With RPBE, we obtain for Sc3AlN4 in P2/c (remark: doubtful: it includes the strain energy of another functional's geometry) a total-energy difference E − E(ordered I4/mmm) of -20.43 meV atom⁻¹.
With optB88-vdW, we obtain for BST50 in P4mm (-1.5% equibiaxial strain in (001)) a strain-induced change in total energy of 5.112 meV atom⁻¹ and a mean in-plane stress σ∥ (positive = tensile) of -4.337 GPa.
With SevenNet-0 (machine-learned potential), we obtain for PdNi3Ge4 in Pm (uniaxial strain ε = -1.5% along [001]) a volume per atom of 14.3 Å³/atom.
Calculations on a freestanding sheet of germanium monoxide with DFT-PBEsol (remark: without LO-TO splitting) yield a highest optical phonon frequency at Γ of 573 1/cm.
With DFT-PBE, we obtain for LaYGa2O6 in R32 a me* of 0.49 m0.
Calculations on a freestanding sheet of sodium hexachloroniobate (under an in-plane biaxial strain of -3%) with DFT-PBEsol (remark: doubtful) yield an out-of-plane distance between the outermost atoms of 9.426 Å, a shortest Na–neighbor distance in the first coordination shell of 2.766 Å and a longest Na bond length in the first coordination shell of 2.894 Å.
With DFT-PBEsol, we obtain for ZrCoGe2Si2 in C2 a volume per atom of 15.0 Å³/atom.
When unstrained Ge (Fd-3m) is measured, the volume is 22.63 Å³/atom (298 K, diffraction). With DFT (LDA), we obtain for 4H-germanium (+1.5% equibiaxial strain in (0001)) a volume per atom of 22.3 Å³/atom.
Calculations on a freestanding sheet of gallium selenide with DFT (r2SCAN) yield an E_vac − E_CBM of 3.58 eV.
Calculations on Hf2Si6C7Ge in P3m1 with DFT-PBEsol yield an electronic density of states near the Fermi level (within about 0.4 eV) of 0.105 states/eV per atom.
Calculations on ZrHf3Si4 in Cmc21 with DFT-PBEsol yield a volume per atom of 16.8 Å³/atom.
Calculations on hexagonal dicobalt germanide (at p = 8 GPa) with WC yield an electronic density of states near the Fermi level (within about 0.2 eV) of 1.043 states/eV per atom.
Calculations on a freestanding sheet of HfZr2S6 (uniaxial strain εyy = +0.75%, y in-plane and ⊥ shortest lattice vector) with SevenNet-0 (machine-learned potential) yield a strain-induced change in total energy of 0.410 meV atom⁻¹ and a σ2D (uniaxial, tensile positive) of 0.440 N/m.
With DFT-PBE, we obtain for Sn2GeSi3N8 in C2 (-1.6% biaxial strain in the (001) plane) (remark: doubtful) a direction-averaged hole mass mh (harmonic mean) of 1.427 m0.
With DFT-PBE, we obtain for Ta2RhCoAl4 in R-3m (at p = 12 GPa) a length of lattice vector a of 4.308 Å, a c of 20.96 Å, a density of 9.340 g/cc, a mean NN distance of 2.600 Å and a ⟨dNN⟩ (Ta site, 14-fold coordination) of 2.808 Å.
Calculations on rutile-type CaBr2 in P42/mnm (-1% uniaxial strain along [110]) with DFT-PBEsol yield a direction-averaged hole mass mh (harmonic mean) of 1.596 m0, a strain-induced change in total energy of 0.540 meV atom⁻¹ and a uniaxial stress (tension positive) of -0.478 GPa.